{"formula": "MoCo5Al2", "sg": "R-3m", "xc": "DFT-PBEsol", "remark": "doubtful", "net magnetization [μ_B/atom]": 0.75}
{"formula": "ordered Ba0.5Sr0.5WO4", "sg": "I-4", "xc": "DFT-HSE06", "volume per atom [Å3/atom]": 15.9}
{"formula": "Pt2NiCoAl6", "sg": "P3m1", "xc": "DFT-PBEsol", "enthalpy of formation [eV per atom]": -0.75}
{"formula": "Ta2Nb2C5", "sg": "Cm", "case": "(001)-plane biaxial strain: +1.2%", "xc": "DFT-r2SCAN", "volume per atom [Å3/atom]": 12.3}
{"formula": "MgZrPdIn", "sg": "F-43m", "xc": "DFT-r2SCAN", "incompressibility [GPa]": 103}
{"formula": "C6H4S4", "sg": "P-1", "xc": "rVV10", "remark": "doubtful", "average electron effective mass [m_0]": 2.97}
{"formula": "Li2MnZrSe4", "sg": "P2/m", "case": "collinear AFM, moments changing sign from one (010) plane to the next", "xc": "DFT-HSE06", "largest atomic spin magnetic moment [Bohr magnetons]": 4.476}
{"formula": "ZrMoSe2Te2", "sg": "P-3m1", "xc": "rev-vdW-DF2", "density of states within about 0.4 eV of the Fermi energy [states/eV per atom]": 0.571}
{"formula": "CsPbBr3", "sg": "P4/mbm", "case": "-1% uniaxial strain along [100]", "xc": "DFT-r2SCAN", "calculated E_gap [eV]": 2.21}
{"formula": "C18H10Cl2N2O4", "sg": "P21/c", "xc": "optPBE-vdW", "volume per atom [Å3/atom]": 10.4, "experiment": "volume 10.73 Å³/atom (305 K, diffraction)"}
{"formula": "C6H9N3S2", "sg": "P21", "case": "(001)-plane biaxial strain: +1.5%", "xc": "optB88-vdW", "calculated E_gap [eV]": 1.80}
{"formula": "GaAlSTeSe", "sg": "P1", "case": "P1 order with 36% unlike pairs", "xc": "r2SCAN+D3(BJ)", "remark": "doubtful: it includes the strain energy of another functional's geometry", "energy per atom referenced to the P1-ordered phase with 71% unlike pairs [meV per atom]": -0.251}
{"formula": "3R-NbS2", "sg": "R3m", "case": "at 1 GPa", "xc": "r2SCAN+D3(BJ)", "volumetric change [%]": -2.152}
{"formula": "Zr5S4", "sg": "I4/m", "case": "(001)-plane biaxial strain: +1.5%", "xc": "SevenNet-l3i5 (machine-learned potential)", "volume per atom [Å3/atom]": 21.6}
{"formula": "ordered Rb1.5Cs0.5AgBi", "sg": "Pm", "xc": "optB88-vdW", "calculated E_gap [eV]": 0.70}
{"formula": "SrAuGa6", "sg": "P4/mmm", "xc": "DFT-PBEsol", "enthalpy of formation [eV per atom]": -0.38}
{"formula": "TiAg", "sg": "I41/amd", "xc": "PET-OMat-S (machine-learned potential)", "G_Hill [GPa]": 42.36, "Hill-averaged Young's modulus [GPa]": 111.8, "energy per atom referenced to the P4/mmm structure [meV per atom]": 40.67, "Poisson's ratio ν_H in the Hill approximation": 0.319, "polycrystalline longitudinal elastic wave velocity v_l [km/s]": 4.624, "transverse sound velocity v_t of the polycrystalline aggregate [km/s]": 2.383}
{"formula": "Fe3PtNi4", "sg": "C2/m", "case": "-4.5% biaxial strain in the (010) plane, other dimensions held", "xc": "DFT-HSE06", "calculated E_gap [eV]": 0.00}
{"formula": "Pd3Cu2In2", "sg": "R-3m", "xc": "DFT-HSE06", "volume per atom [Å3/atom]": 16.0}
{"formula": "Fe5Si", "sg": "P-3m1", "case": "(0001)-plane biaxial strain: +0.5%", "xc": "r2SCAN+rVV10", "density of states within about 0.2 eV of the Fermi energy [states/eV per atom]": 0.639, "spin polarization near the Fermi level [%]": -44.98, "largest atomic spin magnetic moment [Bohr magnetons]": 2.666}
{"formula": "CuGaO2", "sg": "Pm", "xc": "DFT-r2SCAN", "net magnetization [μ_B/atom]": 0.03}
{"formula": "ilmenite NiTiO3", "sg": "R-3", "case": "at a pressure of 8 GPa", "xc": "DFT-PBEsol", "direction-averaged hole mass m_h (harmonic mean) [m_0]": 1.557, "largest atomic spin magnetic moment [Bohr magnetons]": 1.466, "experiment": "NiTiO3 (R-3) at ambient pressure: ordered moment 2.25 μB (powder, for Ni, neutron diffraction)"}
{"formula": "CaMnCl4", "sg": "P2/m", "xc": "PBEsol+DMFT", "calculated E_gap [eV]": 5.27}
{"formula": "BeHgSiSe4", "sg": "I-4", "xc": "DFT-PBEsol", "incompressibility [GPa]": 45}
{"formula": "CaLaAl4", "sg": "F-43m", "xc": "DFT-PBEsol", "volume per atom [Å3/atom]": 21.4}
{"formula": "Sr3HfSnO7", "sg": "I4mm", "xc": "MACE-MPA-0 (machine-learned potential)", "G_Hill [GPa]": 74.30, "Hill-averaged Young's modulus [GPa]": 187.3, "elastic stiffness constant C11 [GPa]": 255.3, "elastic stiffness constant C12 [GPa]": 55.08, "elastic stiffness constant C13 [GPa]": 76.30, "elastic stiffness constant C33 [GPa]": 248.0}
{"formula": "TiSiGe", "sg": "Amm2", "case": "(010) plane strained biaxially by +1.5%, remaining dimensions unchanged", "xc": "DFT-r2SCAN", "density of states within about 0.2 eV of the Fermi energy [states/eV per atom]": 0.258, "E_strain [meV per atom]": 6.055, "⟨σ_∥⟩ (tension positive) [GPa]": 4.175}
{"formula": "Mn2Fe2Ni3", "sg": "Imm2", "xc": "MEAM (force field)", "G_Hill [GPa]": 60.06, "Hill-averaged Young's modulus [GPa]": 160.7, "Poisson's ratio ν_H in the Hill approximation": 0.338, "polycrystalline longitudinal elastic wave velocity v_l [km/s]": 5.498, "transverse sound velocity v_t of the polycrystalline aggregate [km/s]": 2.722, "Debye temperature (elastic) [K]": 401.4}
{"formula": "CdAl4As2P2S", "sg": "Pm", "case": "(001) plane strained biaxially by +1.5%, remaining dimensions unchanged", "xc": "DFT-HSE06", "average nearest-neighbour interatomic distance [angstrom]": 2.410, "shortest bond length from As to its first coordination sphere [angstrom]": 2.460, "longest As–neighbour distance in the first coordination sphere [angstrom]": 2.590}
{"formula": "Tl3SeO4F", "sg": "I4/mcm", "xc": "DFT-HSE06", "enthalpy of formation [eV per atom]": -1.03}
{"formula": "ordered KLi2Sb0.5As0.5", "sg": "Pmm2", "case": "(001)-plane biaxial strain: +2.25%", "xc": "MACE-MPA-0 (machine-learned potential)", "volume per atom [Å3/atom]": 26.5}
{"formula": "Ba2HfTaO6", "sg": "P4/mmm", "case": "(110)-plane biaxial strain: -2%", "xc": "BLYP", "density of states within about 0.2 eV of the Fermi energy [states/eV per atom]": 0.228}